DFT results

When CdI2 (R-3m) is measured, the volume is 35.47 Å³/atom (diffraction). r2SCAN+rVV10 gives rhombohedral CdI<sub>2</sub> (cadmium(II) iodide) (space group R-3m) an atomic volume of 35.9 A^3/atom. r2SCAN+rVV10 gives orthorhombic NdGaSb<sub>2</sub> (space group C222<sub>1</sub>) an atomic volume of 26.5 A^3/atom. r²SCAN predicts that trigonal TbSiBO<sub>5</sub> (space group P3<sub>1</sub>) has an atomic volume of 10.5 A^3/atom. r²SCAN predicts that Ni6SiSb (space group P4/mmm) has an atomic volume of 11.5 A^3/atom. optB86b-vdW predicts that trigonal Ge<sub>2</sub>BrCl<sub>3</sub> (space group P3m1) has an atomic volume of 27.0 A^3/atom. When LiNbWO6 (P-421m) is measured, the volume is 11.29 Å³/atom (diffraction). r²SCAN gives rhombohedral LiNbWO<sub>6</sub> (space group R3) an atomic volume of 11.7 A^3/atom. r²SCAN gives Zr6RuSb2 (space group P-62m) an atomic volume of 21.8 A^3/atom. r2SCAN+rVV10 predicts that tetragonal Cs<sub>2</sub>Mg<sub>4</sub>In<sub>2</sub>P<sub>3</sub> (space group I4/mmm) has an atomic volume of 29.6 A^3/atom. r2SCAN+rVV10 predicts that YOTeI (space group P4/nmm) has an atomic volume of 26.6 A^3/atom. r2SCAN+rVV10 predicts that trigonal KCu<sub>8</sub>Se<sub>8</sub> (space group P-3m1) has an atomic volume of 20.1 A^3/atom. r²SCAN gives cubic Fe<sub>2</sub>CuGe (space group F-43m) an atomic volume of 12.3 A^3/atom. Experiment gives K3Bi (P63/mmc) a volume of 45.17 Å³/atom (diffraction). r2SCAN+rVV10 predicts that hexagonal potassium bismuthide (space group P6<sub>3</sub>/mmc) has an atomic volume of 44.1 A^3/atom.